With r2SCAN meta-GGA, we obtain for Na3AgCl3Br [Pm-3m, cubic] a volume of 22.8 Å³/atom.
With r2SCAN meta-GGA, we obtain for NaAgNb6O16 [C2, monoclinic] a static dielectric constant of 27.0.
Calculations on SnPb3S3Se [Cm] with HSE06 hybrid DFT yield a calculated band gap of 0.34 eV.
With HSE06+BSE, we obtain for AlBN2 [Pmc21] (-0.5% biaxial strain in the (001) plane) a binding energy of the lowest direct exciton of 0.437 eV, an energy of the lowest bright exciton of 5.675 eV and a refractive index at 589 nm with excitons of 2.242.
Calculations on Mo2Ru3Ag2Rh [Amm2] with PET-OMat-S (machine-learned potential) yield a bulk modulus of 204 GPa.
Calculations on wolframite-type NiMoO4 [P2/c] with r2SCAN meta-GGA (remark: not the ground state; without LO-TO splitting) yield a highest zone-center phonon of 840 cm-1. When it is measured, the highest zone-centre phonon is 852 cm⁻¹ (polycrystal, 295 K, Raman spectroscopy).
With HSE06 hybrid DFT, we obtain for In4AsPBi2 [I-4, tetragonal] (+1.5% biaxial strain parallel to (001)) a calculated band gap of 0.00 eV.
With MS0, we obtain for Mg2HgZn3Te6 [P3m1, trigonal] a hole mass (harmonic mean over directions) of 0.230 m_e.
Calculations on Y2Pd4SnSi3 [Amm2, orthorhombic] (constrained to the Y2Mn4SnSi3 lattice) with HSE06 hybrid DFT yield a density of states within about 0.2 eV of the Fermi level of 0.507 states/eV per atom.
Calculations on Ru3Zn [P4/mmm, tetragonal] (constrained to the Co3Zn lattice) with HSE06 hybrid DFT (remark: without LO-TO splitting) yield a highest zone-center phonon of 308 cm-1.
With DD-RSH-CAM, we obtain for Ga5P3As2 [C2] a calculated smallest direct gap of 2.257 eV. In the lab, GaP0.6As0.4 (alloy, F-43m) shows a smallest direct gap of 2.16 eV (polycrystal, 1e+17 carriers per cm³, 300 K, electroreflectance).
Calculations on Ge2BiSbTe5 [R3m, rhombohedral] with r2SCAN+rVV10 yield a formation energy of -0.11 eV/atom.
Calculations on HfTi3O8 [C222, orthorhombic] with r2SCAN+D3(BJ)-ATM yield a formation energy of -3.44 eV/atom.
Calculations on KNbS3 [Amm2, orthorhombic] with optB88-vdW yield a calculated band gap of 0.00 eV.
With DFT (PBEsol), we obtain for Hg3PI3 [Pm, monoclinic] (remark: doubtful) a mean electronic relative permittivity of 8.014 and a long-wavelength refractive index (mean over directions) of 2.831.
Calculations on MoTi8 [I4/mmm] with r2SCAN meta-GGA yield a lowest optical phonon at the zone centre (negative if imaginary) of -104.0 cm⁻¹.